Simulation summary

At the PET-OMat-S (machine-learned potential) level, L12 scandium trialuminide shows a shear modulus (Hill average) of 60.45 GPa, a Young's modulus (Hill average) of 146.1 GPa, an elastic constant C11 of 167.6 GPa, an elastic constant C12 of 41.39 GPa, an elastic constant C44 of 58.75 GPa and a Poisson's ratio (Hill average) of 0.208. As measured, it has a shear modulus of 68 GPa (L1_2, 298 K), a Young's modulus of 164.2 GPa (polycrystal, ultrasonic pulse echo) and a Poisson's ratio of 0.201.

According to PBE, intermetallic Dy$_{8}$MnAl$_{3}$ (P6$_{3}$mc) has a formation energy of -0.19 eV/atom.

According to PBEsol, Na2WO4 (Fd-3m) (-4.5% uniaxial strain along [111], other dimensions held) has an electron effective mass of 0.52 m_e.

According to PBE+D3(BJ), zirconium diselenide (ZrSe$_{2}$) (P2$_{1}$/c) has a density of 6.131 g/cm³, a mean distance to the nearest neighbour of 2.680 Å, a lattice constant a of 6.252 Å, a lattice constant b of 6.749 Å, a lattice constant c of 6.457 Å and a β of the conventional cell of 97.74 °. Experimentally, ZrSe2 (P-3m1) has a density of 5.47 g/cm³.